First-principles data

Crystal  Space group  System  measured  Method  Remark  Result
AlInP2  #1  -  Al0.5In0.5P (alloy, F-43m): smallest direct gap 2.69 eV (film, 5 K)  r2SCANh  -  computed electronic band gap 2.6 eV
Be4RuSc  #187  treated as non-magnetic  -  DFT-r2SCAN  -  volumetric mass density 4.24 g/cc; cohesive energy of the solid 4.48 eV atom⁻¹; DOS(EF) 0.56 per eV per atom
MgO2  Pa-3  -  formation enthalpy -148.9 kcal/mol (298 K)  HSEsol  -  enthalpy of formation -1.8 eV atom⁻¹
BiCs2Na  #194  -  -  HSEsol  -  enthalpy of formation -0.5 eV atom⁻¹
BiBr3Cu2Te  #156  -  -  HSEsol  -  net magnetic moment μ 0.0 μ_B/atom
CaSe4Y2  #122  -  -  DFT-PBE  -  modulus of rigidity 29 GPa; Young's modulus of elasticity 74 GPa
AuIrS2  P2/c  -  -  vdW-DF3-opt2  -  computed electronic band gap 0.0 eV
Ca2O6SrTe  #2  -  -  DFT-r2SCAN  -  net magnetic moment μ 0.0 μ_B/atom
LiNaS5Sn2  #40  -  -  DFT-r2SCAN  -  volumetric mass density 3.08 g/cc; cohesive energy of the solid 3.46 eV atom⁻¹
B3La3Li2O10  #8  -  -  DFT-r2SCAN  -  net magnetic moment μ 0.0 μ_B/atom
Co3Sn4Ta4  #215  -  -  DFT-r2SCAN  -  enthalpy of formation 0.0 eV atom⁻¹
Li6LuSb3  #166  -  -  r2SCAN+rVV10  -  net magnetic moment μ 0.0 μ_B/atom
HgPdSe2  #12  -  -  r2SCAN+rVV10  without LO-TO splitting  highest phonon wavenumber at q = 0 (without LO–TO splitting) 231 cm^-1
C2SSr2  #12  -  -  DFT-r2SCAN  -  volumetric mass density 3.39 g/cc; cohesive energy of the solid 5.41 eV atom⁻¹
sodium tetrafluorobromate  #140  -  -  DFT-PBE  -  computed electronic band gap 3.0 eV
F18V5  #162  -  -  r2SCAN+U  -  volumetric mass density 2.68 g/cc; E_hull (compound itself excluded from the hull) 18 meV/atom
AsHg3ISe  #143  -  -  DFT-HSE06  -  computed electronic band gap 2.2 eV
Gd2Re3Ru  #194  -  -  DFT-r2SCAN  -  maximum on-site magnetic moment 7.11 μ_B; magnetization 1.43 T; modulus of the electron spin polarization P(EF) 21 %; E(lowest non-FM order) − E(FM) 23 meV per magnetic atom
AuKO2Rb2  #58  -  -  DFT-r2SCAN  -  net magnetic moment μ 0.0 μ_B/atom
Ni3O6U  #148  -  -  r2SCAN+rVV10  -  enthalpy of formation -2.0 eV atom⁻¹
Co3F6O6Sb4  #217  -  volume 14.38 Å³/atom (293 K, diffraction)  DFT-r2SCAN  -  volume per atom 14 Å3/atom
potassium sulfate  #164  -  K2SO4 (arcanite, Pnma): formation enthalpy -1437.8 kJ/mol (298 K)  r2SCAN+rVV10  -  enthalpy of formation -2.1 eV atom⁻¹
Ca5Fe3O8  #22  gap: HSE06, wavelength: 589, thickness: 500  -  r2SCAN+U with independent particles and HSE06's gap  -  electronic contribution to the relative permittivity at the independent-particle level 3.86
Br3H3P2  #2  -  -  r2SCAN+D4  -  net magnetic moment μ 0.0 μ_B/atom
FeGe3Ti4  #140  -  -  DFT-PBEsol  -  maximum on-site magnetic moment 1.75 μ_B; magnetization 0.00 T; modulus of the electron spin polarization P(EF) 0.0 %; E(lowest non-FM order) − E(FM) -19 meV per magnetic atom
CsBeCl3  R-3c  -  -  r2SCAN+rVV10  -  volumetric mass density 2.12 g/cc; cohesive energy of the solid 3.65 eV atom⁻¹
CaMn2P2  #164  -  -  HSE06+D3  -  volume per atom 19 Å3/atom
Ga3Ge3Ni8Zn2  #146  -  -  DFT-PBE  -  enthalpy of formation -0.3 eV atom⁻¹
Zr2AlSi  Amm2  -  -  DFT-r2SCAN  -  net magnetic moment μ 0.0 μ_B/atom
Mn2FeCl6  P-31m  -  -  a test of r2SCAN+U's magnetic order (no splitting calculated)  -  mean altermagnetic spin-splitting energy calculated with the HSE06 hybrid functional 0.000 eV
perovskite scandium chromite  -  -  ordered moment 2.7 μB (for Cr, 1.5 K, neutron powder diffraction)  r2SCAN+rVV10  -  maximum on-site magnetic moment 2.31 μ_B; magnetization 0.00 T; E(lowest non-FM order) − E(FM) -23.3 meV per magnetic atom
K2Ge4Se9  P1  -  -  DFT-HSE06  -  computed electronic band gap 2.0 eV